Calculated properties

We ran MACE-MPA-0 (machine-learned potential) on Ga2BiLuO6 in P4/mmm (remark: without LO-TO splitting) and found that its highest optical phonon frequency at Γ is 752 cm-1.

We ran PBE on hexagonal zinc(II) sulfide ((0001) plane strained biaxially by +2%) (remark: without LO-TO splitting) and found that its highest optical phonon frequency at Γ is 316 cm-1. In experiments on unstrained ZnS (F-43m), the highest zone-centre phonon is 277 cm⁻¹ (Raman scattering at room temperature).